Simulation summary

Ta3Pd7Au2 (I4/mmm), neutral Au-on-Pd antisite (next to 2 Au, 6 Pd and 4 Ta), 24-atom cell, from the pure elements / r2SCAN+rVV10+SOC (remark: doubtful: it includes the strain energy of another functional's geometry) / energy of formation 0.67 eV
Ba6NiAu (P-31c) / MACE-MPA-0 (machine-learned potential) / bulk elastic modulus 12 GPa
(001) tetragonal C4 Nb4 Ti1 surface (I4/m), 8.9-Å-thick slab / PBEsol / E$_{surf}$ 2.00 J m⁻²
GaAlNAs (P2221), neutral As vacancy, 32-atom cell / r2SCAN / mean outward NN displacement Δr around the defect -0.275 angstrom / greatest distance moved by any host atom 0.545 angstrom
orthorhombic S2 Sb1 Sc4 (Cmcm) / r2SCAN / elastic-constant Debye temperature T$_{D}$ 406.5 K
chalcopyrite AgGaS2 (I-42d), Bi substituting for Ag, 1 in 8 / DD-r2SCANH / computed maximum gap around the Fermi energy 1.328 eV / computed E$_{LUMO}$ − E$_{HOMO}$ 0.908 eV [measured: undoped AgGaS2 (I-42d): band gap 2.67 eV (powder, UV-visible diffuse reflectance)]
monoclinic Ni2 Pt2 Rh1 (C2/m) / MACE-MPA-0 (machine-learned potential) / Voigt–Reuss–Hill shear modulus 81.73 GPa / Hill-averaged Young's modulus 219.1 GPa / maximum phonon frequency at Γ (simulation cell) 199.6 cm⁻¹ / energy relative to the composition-weighted average of RhNi$_{4}$ and RhPt$_{4}$ in their I4/m forms -39.55 meV per atom / Hill-averaged Poisson ratio 0.340 / isotropic aggregate V$_{P}$ 4.774 km s⁻¹
(001) monoclinic Ag2 Sr1 Te2 surface (C2/c), 10.1-Å-thick slab / SevenNet-0 (machine-learned potential) / E$_{surf}$ 0.15 J m⁻²